Simulation summary

Ba2TlPCl2(11-20) slab (#187), t_film = 4.4 Å
functional: PBEsol
ionisation energy: 2.90 eV

MgZn3S4 (#121), selenium substitutional on sulfur (SeS), substituted fraction x = 1/16
functional: MACE-MPA-0 (machine-learned potential)
substitutional energy: 0.31 eV

TaNb4Ge3 (#140)
functional: PET-OMAD-S (machine-learned potential)
isotropic shear modulus μ (Hill approximation): 89.57 GPa
VRH Young's modulus: 229.8 GPa
C11: 337.3 GPa
C12: 122.1 GPa
C13: 96.27 GPa
C33: 292.1 GPa

BaLaAu4 (#119)
functional: SevenNet-l3i5 (machine-learned potential)
remark: without LO-TO splitting
ω_max(Γ): 146 cm⁻¹

TiGeO4 (#18), neutral titanium-on-germanium antisite (TiGe), relative to the pure elements, supercell of 24 atoms
functional: WC
remark: doubtful: it includes the strain energy of another functional's geometry
E_f: -4.22 eV

Y3Pd8Cu (#8), neutral carbon at an interstitial site (C(i)), relative to the pure elements, supercell of 36 atoms
functional: MS-PBEl
remark: doubtful: it includes the strain energy of another functional's geometry
E_f: 1.46 eV

Ta2WMo5 (Fmmm)
functional: HSE06
density of states within about 0.4 eV of the Fermi energy: 0.380 states/eV per atom

MnBiVO5 (#1), hafnium substitutional on vanadium (Hf(V)), substituted fraction x = 1/4
functional: HSE06
a-axis lattice constant: 5.353 angstrom
lattice constant b: 7.101 angstrom
lattice constant c: 7.101 angstrom
mean dopant–neighbour distance over the 4 closest atoms: 1.942 angstrom
per-atom volume change ΔV/V0: 2.006 %

Y2RhSn(1 0 0) slab (#11), t_film = 5.8 Å
functional: HISS
work function: 3.93 eV

Y2Pt4InGa3 (P-4m2), neutral Y-on-Ga antisite (8-fold site), 30-atom cell
functional: HSE06
density of states within about 0.4 eV of the Fermi energy: 0.400 states/eV per atom

SrLa2Bi9 (#123), magnesium substitutional on bismuth (MgBi) (site 2 of 4), substituted fraction x = 1/18
functional: r²SCAN
lattice constant c: 15.44 angstrom
mean dopant–neighbour distance over the 12 closest atoms: 3.528 angstrom
per-atom volume change ΔV/V0: -0.816 %

ScHfIrCu (#216)
functional: PBEsol
a-axis lattice constant: 6.423 angstrom
density: 12.02 g/cc
mean nearest-neighbor separation: 2.781 angstrom
average distance from Ir to its 8 nearest neighbors: 2.781 angstrom

K2NiF4-type Ca2SiO4, selenium substitutional on oxygen (SeO) (next to 2 Si), x_Se = 5%
functional: r2SCAN+D4
calculated largest spacing between adjacent energy levels near the Fermi level: 4.566 eV
calculated energy of the lowest unoccupied state relative to the highest occupied state: 4.566 eV

beta-BiNbO4, zinc substitutional on bismuth (ZnBi) (6-fold site), substituted fraction x = 1/4
functional: r2SCAN+D3(BJ)-ATM
calculated largest spacing between adjacent energy levels near the Fermi level: 2.434 eV
calculated energy of the lowest unoccupied state relative to the highest occupied state: 0.110 eV
experimental value: undoped BiNbO4 (P-1): band gap = 3.36 eV (powder, diffuse reflectance)

RbBC4N4 (#88), germanium substitutional on boron (GeB), substituted fraction x = 1/4
functional: r²SCAN
remark: doubtful: the cell's symmetry or starting geometry may have kept it from a lower structure
substitutional energy: 4.54 eV

SnZr2STe4Se (Cm)
functional: PBEsol
E_form: -0.76 eV/atom

WSnS3Se(1 1 0) slab (#44), t_film = 10.2 Å
functional: LDA
work function: 5.58 eV

Ca3Mg2Al7 (#12), gallium substitutional on aluminum (GaAl) (6-fold site), substituted fraction x = 1/21
functional: OFR2
density of states within about 0.4 eV of the Fermi energy: 0.413 states/eV per atom

OsHBr2Cl4 (#12)
functional: r2SCAN+D3(BJ)
largest atomic spin magnetic moment: 1.999 μ_B
formation energy referenced to the C2/m phases of OsHBr6 and OsHCl6: 4.702 meV/atom

Na3LiI4 (#65)
functional: HSE06
calculated largest spacing between adjacent energy levels near the Fermi level: 4.739 eV
calculated energy of the lowest unoccupied state relative to the highest occupied state: 4.739 eV

TaMn4Al3(1 1 0) slab (#123), t_film = 4.2 Å
functional: HSE06
work function: 4.56 eV

CsKCd2P2 (P-3m1), (11-20) surface, 8.8 Å film
functional: PBEsol
E_surf: 0.46 J m⁻²

HfPd5In4(1 0 1) slab (#123), t_film = 9.7 Å
functional: PET-OMat-S (machine-learned potential)
E_surf: 1.14 J m⁻²

rhombohedral Sb (R-3m), Li substituting for Sb, 1 in 32
functional: PBEsol
substitutional energy: 0.00 eV

SrLa2ZrO6 (#146)
functional: HSE06
volume: 16.0 Å^3/atom

RbNa2As (#59)
functional: HSE06
calculated band gap: 0.58 eV

Ba4SrB3N6 (Im-3m), neutral Ba vacancy, 28-atom cell, from the pure elements
functional: PBEsol
E_f: 0.05 eV

α-PbO2-type MgF2(0 1 0) slab, t_film = 8.3 Å
functional: WC
conduction band minimum below the vacuum level: 1.69 eV

GeO2 (#87), vanadium substitutional on germanium, x_V = 25%
functional: PBEsol+DMFT
maximum dynamically screened moment of a d shell in the paramagnetic state: 0.920 μ_B
instantaneous d-shell moment (maximum over sites): 1.548 μ_B

PdNb2S6 (C2/m), Br substituting for S (site 2 of 3), 1 in 18
functional: r2SCAN+D3(BJ)
substitutional energy: 0.21 eV

Sc6Zn5Sn, (010) film, t_film ≈ 7 Å, surface ∥ parent {110}_cubic, outermost Sc → Zr
functional: PBEsol
density of states within about 0.2 eV of the Fermi energy: 1.271 states/eV per atom

Ga6Sn(1 0 1) slab (#125), t_film = 7.1 Å
functional: PBEsol
mean nearest-neighbor separation: 2.667 angstrom
film thickness t from the outermost nuclear positions: 5.825 angstrom
shortest interatomic contact: 2.604 angstrom